DFT-PBEsol predicts that a Ge_As center in CsH₆AsC₂Se₂ (space group C2/c) (site fraction 1/4) has a calculated largest eigenvalue gap in the neighborhood of the Fermi level of 1.771 eV and a calculated electronic gap between occupied and empty levels of 0.503 eV.
DFT-PBEsol gives an Yb_Cd (q = 0) center in YbCdGe (space group P31m) (27-atom host supercell) (remark: doubtful) a DOS near EF (about ±0.4 eV) of 3.621 states/eV per atom.
HISS predicts that a thin (101̄0)-oriented layer of BaCa₃Pd (ca. 14 Å thick, in the ordered crystal's own setting, outermost Ba sites occupied by Sr) has a calculated VBM–CBM gap of 0.00 eV.
DFT (LDA) gives Si₁₀C₉Br (space group P3m1) (pair arrangement: intermediate) (remark: doubtful: it includes the strain energy of another functional's geometry) a defect pairing energy (negative when pairing is favourable) of -0.495 eV.
DFT (r2SCAN) gives a v_Se (q = 0) center in VNi₃Se₄ (space group P4̄3m) (32-atom supercell, referenced to the pure elements) a ΔEf of 3.16 eV.
hybrid DFT (HSE06) predicts that an In_Sb (q = 0) center (site 1 of 4) in In₅AlAs₂Sb₄ (space group Pm) (24-atom host supercell) has a calculated electronic gap between occupied and empty levels of 0.000 eV.
MS-PBEl predicts that a Ti₃ZnAl(010) slab (space group Cmcm) (10.3 Å thick layer) has a DOS near EF (about ±0.2 eV) of 1.540 states/eV per atom.
MS-B86bl predicts that GaAl2N3 (space group Cc) has a calculated minimum vertical band gap of 3.555 eV. In the lab, GaAl2N3 (alloy, P63mc) shows a band gap of 4.87 eV (film, optical transmittance and reflectance).